{"formula": "silicon monophosphide (SiP)", "sg": "P-3m1", "xc": "vdW-DF-cx", "volume [Å^3/atom]": 20.2, "experimental value": "SiP (Cmc21): volume = 20.64 Å³/atom (293 K, diffraction)"}
{"formula": "CrNi6Sb", "sg": "P4/mmm", "case": "+1.6% uniaxial strain along [110]", "xc": "r2SCAN-L", "magnetic moment per atom [μ_B/atom]": 0.34}
{"formula": "Hf2ReMn3", "sg": "R-3m", "xc": "DFT (PBEsol)", "elastic constant C13 [GPa]": 167.0, "elastic constant C33 [GPa]": 355.6, "elastic constant C44 [GPa]": 75.95, "largest on-site spin moment [μB]": 1.167, "Poisson's ratio (Hill)": 0.328, "longitudinal sound speed in the polycrystalline material [km s⁻¹]": 4.937}
{"formula": "RhRu5", "sg": "C2/m", "case": "-2.4% biaxial strain in the (001) plane", "xc": "r2SCAN meta-GGA", "theoretical bandgap [eV]": 0.00}
{"formula": "GeNiO2", "sg": "P1", "xc": "DFT-LDA", "remark": "doubtful: it includes the strain energy of another functional's geometry", "ΔH_f [eV atom⁻¹]": -1.19}
{"formula": "KCaHgSb", "sg": "P-43m", "case": "on the lattice of KBaHgSb", "xc": "DFT-LDA", "electron effective mass [m_0]": 0.79}
{"formula": "ZnMoN2", "sg": "P-6m2", "xc": "r2SCAN meta-GGA", "volume [Å^3/atom]": 10.0}
{"formula": "PbSi5Ge6", "sg": "P3m1", "xc": "PET-OMat-S (machine-learned potential)", "VRH shear modulus G [GPa]": 36.50, "aggregate Young's modulus Y (VRH) [GPa]": 91.56, "elastic constant C11 [GPa]": 113.7, "elastic constant C12 [GPa]": 36.21, "elastic constant C13 [GPa]": 34.40, "elastic constant C33 [GPa]": 121.3}